| compound | space group | case | method | remark | result | measured |
|---|---|---|---|---|---|---|
| Ir3Ca5O12 | P-62m | - | r²SCAN | without LO-TO splitting | maximum zone-center phonon frequency (no LO-TO splitting) 671 cm^-1 | highest zone-centre phonon 657.3 cm⁻¹ (single crystal, 295 K, polarised Raman scattering) |
| alpha-KHoW | - | T = 300 K | r²SCAN | - | median phonon MFP for thermal transport 14 nm; median velocity of the phonons responsible for heat conduction 2.3 km/s; median phonon lifetime (heat-carrying modes) 6.1 ps | - |
| Mn2NiO8 | P-3 | T = 300 K | r²SCAN+U+rVV10 | - | median heat-carrier speed in the least thermally conductive direction 1.5 km/s; τ_median of heat carriers along the axis of smallest κ 10 ps | - |
| In3ZnBa2 | Cm | - | r²SCAN | - | SC transition temperature (mu star = 0.10) 0.65 K; SC transition temperature (mu star = 0.16) 0.13 K | - |
| SrTeSe2 | Pm | mobile electrons | r²SCAN+SOC | The undoped crystal's own electrons and holes change the coefficient by 10 μV/K or more up to 10¹⁸ per cm³ at 600 K and up to 10¹⁹ at 900 K, and the second set's often at heavier doping and lower temperature too. Those values hang on the gap, and on giving electrons and holes the same relaxation time. r2SCAN usually makes a gap too narrow. HSE06 gives these bands a gap of 0.78 eV | Seebeck coefficient S at T = 300 K and doping concentration 1e+18 cm⁻³ -347 uV/K; Seebeck coefficient S at T = 300 K and doping concentration 1e+19 cm⁻³ -173 uV/K; Seebeck coefficient S at T = 300 K and doping concentration 1e+20 cm⁻³ -77 uV/K; Seebeck coefficient S at T = 300 K and doping concentration 1e+21 cm⁻³ -35 uV/K | - |
| FeZn2SbO6 | R3 | T = 600 K | r²SCAN+U | - | lattice component of thermal conductivity (κl) 3.0 W/(m K); isotopically pure lattice thermal conductivity 3.0 W/(m K); lattice thermal conductivity κL for 100 nm grains 2.4 W/(m K); phonon thermal diffusivity 0.83 mm²/s; constant-volume heat capacity 3.62 MJ/(m³ K); heat-capacity-weighted anharmonic linewidth-to-frequency ratio in percent 5.8 | - |
| Ag2ZnSiTe4 | I-4 | - | r²SCAN and r²SCAN+rVV10 | - | n (E ⊥ c) 3.047; refractive index for light polarized along the c axis 3.039 | - |
| ZnMg3Te4 | P-43m | - | r²SCAN+rVV10 | - | magnesium phonon band centre 231 cm^-1; zinc phonon band centre 130 cm^-1; tellurium phonon band centre 99 cm^-1 | - |
| h-yttrium indate | - | - | r²SCAN | signs depend on the cell's orientation | ionic contribution to the Pockels coefficient r33 -1.18 pm/V; ionic contribution to the Pockels coefficient r51 0.47 pm/V; ionic contribution to the Pockels coefficient r13 -0.07 pm/V | - |
| BeCdTe2 | Cm | T = 300 K | r²SCAN+rVV10 | - | single-grain lattice thermal conductivity κl (a axis, 100 nm grain) 1.9 W/(m K); intragrain lattice thermal conductivity along b for a grain size of 100 nm 4.0 W/(m K); phonon thermal conductivity in the c direction inside one 100 nm grain 2.9 W/(m K) | - |
| W2ZnCuO8 | P1 | T = 600 K | r²SCAN | - | single-grain lattice thermal conductivity κl (a axis, 100 nm grain) 1.9 W/(m K); intragrain lattice thermal conductivity along b for a grain size of 100 nm 2.8 W/(m K); phonon thermal conductivity in the c direction inside one 100 nm grain 1.5 W/(m K) | - |
| InLuO3 | P6_3cm | - | r²SCAN | - | spontaneous polarization Ps 10.7 μC/cm²; ferroelectric switching barrier (upper bound) 7.2 meV per atom; upper limit on the depth of the polar energy well 7.2 meV per atom; upper bound on the ideal switching field 12.3 MV/cm; energy of the nonpolar reference structure relative to the polar phase 7.2 meV per atom | - |